As measured, CRe2 (P63/mmc) has a bulk modulus of 375 GPa (single crystal, single-crystal XRD under compression). Within r2SCAN0, CRe2 (No. 194) is found to have a compression modulus of 466 GPa. As measured, Bi2PbS4 (Pnma) has a bulk modulus of 51 GPa (galenobismutite, single crystal, third-order Birch-Murnaghan fit to 20.9 GPa, X-ray diffraction under pressure). Bi2PbS4 (No. 62) was studied in revPBE, Reuss's bound, as under hydrostatic pressure (remark: it relaxed far from the starting structure), where its compression modulus equals 19 GPa. When CrNaO6Si2 (C2/c) is measured, the bulk modulus is 134 GPa (with a fitted pressure derivative of 2.0, by high-pressure x-ray diffraction, on a single crystal). Within vdW-DF3-opt2, CrNaO6Si2 pyroxene is found to have a compression modulus of 122 GPa. Experimentally, NaI (Fm-3m) has a bulk modulus of 15.1 GPa (NaCl structure, 298 K, adiabatic). B1 sodium iodide was studied in BEEF-vdW, where its compression modulus equals 16 GPa. Measurements on BaO (Fm-3m) find a bulk modulus of 74.06 GPa (298 K, isothermal). rock-salt BaO (Fm-3m) was studied in r2SCAN0, where its compression modulus equals 80 GPa.